1. gold indium antimonide Au3InSb2 in I4/mmm, (001) facet, 8.6 Å thick layer: DFT (PBEsol) DOS near EF (about ±0.2 eV) 0.380 states/eV per atom
2. Ti6Ta2Mo intermetallic in P-3: r2SCAN meta-GGA DOS near EF (about ±0.2 eV) 0.932 states/eV per atom
3. titanium indium nitride Ti5In2N3 in R-3m, Pb incorporated on the In sublattice (Pb_In), 1/8 substitution: r2SCAN+rVV10+SOC DOS near EF (about ±0.4 eV) 0.519 states/eV per atom
4. Ti2PtPdGa2 intermetallic in P-6m2, Hg incorporated on the Ga sublattice (Hg_Ga) (next to 3 Pd, 2 Pt and 6 Ti), with 25% mercury: WC DOS near EF (about ±0.4 eV) 0.646 states/eV per atom
5. scandium aluminum tungsten oxide Sc3Al3WO12 in R3, neutral missing Al atom (V_Al), 38 atoms per supercell: r2SCAN meta-GGA computed widest band gap in the vicinity of the Fermi level 1.642 eV, computed highest occupied to lowest unoccupied eigenvalue gap 1.642 eV
6. NOTi6 in P-31c, (10-10) facet, 8.9 Å thick layer: r2SCAN meta-GGA surface formation energy 2.15 J m⁻²
7. Ca3Co4Ga2 intermetallic in C2/m, (010) facet, 4.1 Å thick layer: DFT (PBEsol) E_vac − EF 2.73 eV
8. magnesium cadmium zinc oxide Mg2CdZn3O6 in Pm, neutral missing Zn atom (V_Zn) (site 3 of 3), 24 atoms per supercell: DD-RSH-CAM (remark: doubtful) computed widest band gap in the vicinity of the Fermi level 1.753 eV
9. RbLi2F3 in I4/mmm, (100) surface, 7.7 Å film: HSE06 hybrid DFT average nearest-neighbour interatomic distance 2.022 Å, film thickness measured between the outermost atomic centers 5.993 Å, shortest interatomic distance 1.798 Å
10. TaNi2Te2 in Pnma: r2SCAN+rVV10 mean atomic volume 19.8 Å3/atom [expt.: volume 19.68 Å³/atom (diffraction)]
11. Ta6Ru7 intermetallic in R-3m: PET-MAD-S 1.6 (machine-learned potential) elastic tensor component C44 57.16 GPa, Poisson's ratio (Hill) 0.353, polycrystalline longitudinal elastic wave velocity vl 5.041 km/s, polycrystalline transverse sound velocity 2.402 km/s, elastic Debye temperature θD 320.1 K
12. NbRh2Cu intermetallic in P4/mmm, neutral Nb on the Cu site (Nb_Cu), 32-atom supercell, elemental reference states: r2SCAN+SOC formation energy E_f 0.74 eV